compound  space group  system  theory  remark  result  experiment
tetragonal strontium titanate  -  +1% uniaxial strain parallel to [001]  LDA  -  average volume per atom 11.6 A^3/atom  unstrained SrTiO3 (I4/mcm): volume = 11.84 Å³/atom (diffraction)
zirconium titanate (ZrTiO₄)  I4̄m2  +3% isotropic strain within the (001) plane  PET-OMat-S (machine-learned potential)  -  average volume per atom 13.5 A^3/atom  -
WVS₂Te₂  P6̄m2  using the WMoS₂Te₂ cell parameters  PBE+D3(BJ)  -  average nearest-neighbor distance 2.550 Å; ⟨d_NN⟩ (V site, 6-fold coordination) 2.658 Å  -
LiAuClI  Pmm2  -  r2SCAN+D4  -  average electron effective mass 0.30 mₑ  -
3R-tungsten disulfide  R3m  +1% uniaxial strain parallel to [0001]  HSE06@PBE  -  calculated VBM–CBM gap 1.41 eV  unstrained WS2 (3R, R3m): optical gap = 2.07 eV
CaAu₂ZrSe₄ (calcium gold zirconium selenide)  Imm2  using the PbAu₂ZrSe₄ cell parameters  PBE  -  DOS within ~0.2 eV of E_F 0.146 states/eV per atom  -
InAlPBi  R3m  -1.5% isotropic strain within the (0001) plane  LDA  -  ΔE vs. the undeformed cell 4.928 meV per atom; average in-plane stress (tensile positive) -1.947 GPa  -
LaFe₂P₂ (lanthanum iron phosphide)  I4/mmm  +1.6% isotropic strain within the (001) plane  r2SCAN  -  DOS within ~0.2 eV of E_F 0.642 states/eV per atom  -
CsBa₂Co₂F₉ (cesium barium cobalt fluoride)  R3m  -  PBE+U  -  heat of formation -3.23 eV/atom  -
In₂GaSb₂As  Imm2  -  PBEsol  -  heat of formation -0.09 eV/atom  -
BiSbSeTe₂  R3m  -  LDA  -  average volume per atom 30.3 A^3/atom  -
gold (Au)  -  +0.8% uniaxial strain parallel to [001]  PBE  -  calculated VBM–CBM gap 0.00 eV  unstrained Au (Fm-3m): band gap = 0 eV (a metal, no gap)
WMoSe₂Te₂  P6̄m2  -1.2% isotropic strain within the (0001) plane  PBEsol0  -  calculated VBM–CBM gap 1.58 eV  -
HfZr₃Si₄Se₄  I4mm  using the HfZr₃Si₄S₄ cell parameters  PBEsol  -  calculated VBM–CBM gap 0.00 eV  -
Co₄GeSi₃  P2₁  -  SevenNet-l3i5 (machine-learned potential)  -  G_H 70.02 GPa; aggregate Young's modulus Y (VRH) 187.6 GPa  -
VTiSi₂ (vanadium titanium silicide)  Pmmm  -  SCAN  -  DOS within ~0.2 eV of E_F 0.604 states/eV per atom; average Fermi velocity 4.320 10⁵ m/s  -
LaYSc₂O₆ (lanthanum yttrium scandium oxide)  P4/mmm  -  PBE  -  direction-averaged hole mass m_h (harmonic mean) 0.714 mₑ  -
ZnSiS₃  -  freestanding sheet  PET-OMat-S (machine-learned potential)  doubtful: it includes the strain energy of another functional's geometry  heat of formation -0.39 eV/atom  -
CsRbW₄S₁₂ (cesium rubidium tungsten sulfide)  F4̄3m  -  LDA  doubtful: it includes the strain energy of another functional's geometry  heat of formation -0.54 eV/atom  -
LiScVO₄ (lithium scandium vanadium oxide)  Imma  -  PBE+U  -  unit-cell parameter a 5.986 Å; unit-cell parameter b 6.289 Å; c-axis length 8.496 Å  -
Sn₃Ge₅ (tin germanide)  Cm  -  RPBE  -  average volume per atom 30.2 A^3/atom  -
MgAl2Se4  -  sheet  WC  -  IP 4.90 eV  -
cadmium sulfide (CdS)  P6₃/mmc  -  PW91  doubtful: it includes the strain energy of another functional's geometry  energy relative to wurtzite 175.3 meV per atom  -
MoSSe  P6̄m2  -  PBE+D3(BJ)  -  direction-averaged hole mass m_h (harmonic mean) 0.790 mₑ  -